Simulation summary

SrCoNiP2 (I-4m2), (100) surface, 5.7 Å film
functional: GGA-PBEsol
⟨d<sub>NN</sub>⟩: 2.349 Å
height difference between the highest and lowest nuclei in the film: 4.443 Å
minimum atomic pair distance r<sub>min</sub>: 2.097 Å

CdTiO3 (Pmc21), Al substituting for Cd (site 1 of 2), 1 in 8
functional: vdW-DF-C09
computed widest band gap in the vicinity of the Fermi level: 2.258 eV
computed HOMO-LUMO gap: 0.000 eV
expt.: undoped CdTiO3 (phase not stated): band gap 2.8 eV

(101) Hf5 Mn1 Sb2 surface (No. 140), 9.8 Å thick
functional: GGA-PBEsol
workfunction: 3.75 eV

C4 Ta2 W1 Zr1 (No. 119), neutral W vacancy (V<sub>W</sub>), supercell size: 32 atoms
functional: r²SCAN
mean density of states in a window of roughly ±0.4 eV centred on E<sub>F</sub>: 0.289 states/eV per atom

BaCu4As2 (R-3m)
functional: PET-OMAD-S (machine-learned potential)
formation energy: -0.34 eV atom⁻¹

C4 Ga1 Hf8 In1 Te2 (No. 44)
functional: N12
remark: doubtful: it includes the strain energy of another functional's geometry
formation energy: -0.83 eV atom⁻¹

MnCoSe2 (P-4m2), sheet, 2 layers
functional: PBEsol+DMFT
highest long-lived on-site d-electron moment in the paramagnetic (PM) phase: 2.748 Bohr magnetons
largest unscreened (instantaneous) d-shell local moment: 3.213 Bohr magnetons

Br2 Cs2 I4 Nb1 (No. 139)
functional: r²SCAN
mean density of states in a window of roughly ±0.4 eV centred on E<sub>F</sub>: 0.778 states/eV per atom

Nb1 Te2 (No. 8)
functional: HSE06+D3(BJ)
volume: 24.2 Å3/atom
expt.: Nb1 Te2 (C2/m): volume 26.20 Å³/atom (diffraction)

Al1 La3 O1 (No. 221), S substituting for O (S<sub>O</sub>), 1 of 8 replaced
functional: r²SCAN
unit cell dimension a: 5.095 Å
average bond length at the dopant site (6 nearest neighbors): 2.699 Å
per-atom volume change ΔV/V<sub>0</sub>: 3.567 %

S4 Sn1 Ti1 (No. 82), In substituting for Ti (In<sub>Ti</sub>), 1 of 5 replaced
functional: r²SCAN
net μ<sub>spin</sub> per cell: 0.999 Bohr magnetons
largest local spin magnetic moment μ<sub>spin</sub>: 0.110 Bohr magnetons

(101) Sb1 Y2 surface (No. 129), 11.7 Å thick
functional: r²SCAN
⟨d<sub>NN</sub>⟩: 3.108 Å
height difference between the highest and lowest nuclei in the film: 10.30 Å
minimum atomic pair distance r<sub>min</sub>: 2.957 Å